First-principles data

crystal & symmetry & system & method & remark & result & measured \\
\hline
Li2MgO7Sb2 & I4/mmm & under 3 GPa & DFT (PBE) & doubtful & hole effective mass (harmonic mean over directions) 2.132 m_e & - \\
Li2CoCl4 & Cmmm & - & DFT (PBE) & - & maximum spin magnetic moment on a single atom 2.444 μB & ordered moment = 2.1 μB (for Co, 1.5 K, zero-field neutron powder diffraction) \\
SSeSn2 & P4/mmm & - & DFT-LDA & - & formation energy per atom -0.47 eV atom⁻¹ & - \\
AsHgK & P63mc & in the unit cell of KSnAs & DFT (PBE) & - & computed band gap Eg 0.00 eV & unstrained AsHgK (P63/mmc): band gap = 0.14 eV (single crystal, thermal activation fit of resistivity) \\
Co3PdSi4 & R3 & - & MACE-MPA-0 (machine-learned potential) & - & c44 84.64 GPa; Voigt-Reuss-Hill Poisson ratio ν_VRH 0.322; aggregate compressional wave velocity VP 6.947 km/s; polycrystalline transverse sound velocity 3.558 km/s; Debye temperature derived from elastic moduli 525.2 K & - \\
C5WZr4 & R-3m & +2.4% strain along [0001], no Poisson relaxation & DFT (PBEsol) & - & D(E) averaged from about 0.2 eV below to about 0.2 eV above EF 0.234 states/eV per atom; ΔE vs. the undeformed cell 9.904 meV atom⁻¹; axial stress under uniaxial loading (tensile positive) 11.08 GPa & - \\
CoNi2RuSi8 & P2/m & - & DFT-LDA & - & unit cell dimension a 6.637 Å; b-axis length 3.772 Å; cell length c 6.639 Å; theoretical density 5.346 g/cm3; mean NN distance 2.300 Å; β (conventional cell) 110.2 ° & - \\
As3CsHg4 & P4/mmm & - & r2SCAN meta-GGA & - & D(E) averaged from about 0.2 eV below to about 0.2 eV above EF 0.325 states/eV per atom & - \\
hexagonal CdTe & - & wurtzite input cell & r2SCAN meta-GGA & - & mean atomic volume 35.3 Å³ per atom & CdTe (F-43m): volume = 34.01 Å³/atom (diffraction) \\
AgMg & Cmcm & - & PW91 & - & D(E) averaged from about 0.2 eV below to about 0.2 eV above EF 0.304 states/eV per atom; mean magnitude of the group velocity on the Fermi surface 11.54 10⁵ m/s & - \\
NiAgCo2 & P4/mmm & - & rSCAN & doubtful & mean magnitude of the group velocity on the Fermi surface 2.729 10⁵ m/s & - \\
Cr3LaO8Sr2 & P4/mmm & - & r2SCAN meta-GGA & - & net spin moment 0.00 Bohr magnetons per atom & - \\
GaInS3 & R-3 & - & MACE-MPA-0 (machine-learned potential) & - & lowest optical phonon frequency at Γ (imaginary shown as negative) 60.42 1/cm & - \\
Cl4CuHg & P-4m2 & - & PBE+D3(BJ) & - & maximum spin magnetic moment on a single atom 0.515 μB & - \\
GeOs & P213 & - & r2SCAN meta-GGA & - & formation energy per atom 0.12 eV atom⁻¹ & - \\
N11Na3V6 & P4bm & -3% [100] uniaxial strain & r2SCAN meta-GGA & - & computed minimum vertical band gap 1.420 eV & - \\
CoGeNi2Si2 & Pm & +1.5% (001) biaxial strain & DFT (PBEsol) & - & maximum distance from Ge to its first-shell neighbors 2.718 Å; lattice strain perpendicular to the (001) planes -2.099 % & - \\
Ag2InMg & Fm-3m & - & PET-OMAD-S (machine-learned potential) & - & mean atomic volume 18.3 Å³ per atom & - \\
Ca2FeO6Sb & P4/mmm & - & LAK & - & net spin moment 0.48 Bohr magnetons per atom & - \\
wurtzite BrLi & - & - & TPSS & - & computed band gap Eg 5.32 eV & BrLi (rock salt, Fm-3m): band gap = 7.6 eV (mostly low-temperature values) \\
Al3Co & P4/mmm & +2.4% [100] uniaxial strain & PET-OMat-S (machine-learned potential) & - & ΔE vs. the undeformed cell 4.316 meV atom⁻¹; axial stress under uniaxial loading (tensile positive) 3.878 GPa & - \\
Nb7Co6 & R-3m & -1% uniaxial strain along [0001] & DFT (PBE) & - & D(E) averaged from about 0.4 eV below to about 0.4 eV above EF 1.037 states/eV per atom & - \\
AlIrMo2 & P4/mmm & - & DFT (PBE) & doubtful: it includes the strain energy of another functional's geometry & formation energy per atom -0.19 eV atom⁻¹ & - \\
Ag3Al3Cu4 & P3m1 & - & PET-MAD-S 1.6 (machine-learned potential) & - & Voigt–Reuss–Hill shear modulus 42.65 GPa; Young's modulus E in the Hill approximation 113.0 GPa; c11 165.3 GPa; c12 83.92 GPa; c13 71.47 GPa; c33 181.2 GPa & - \\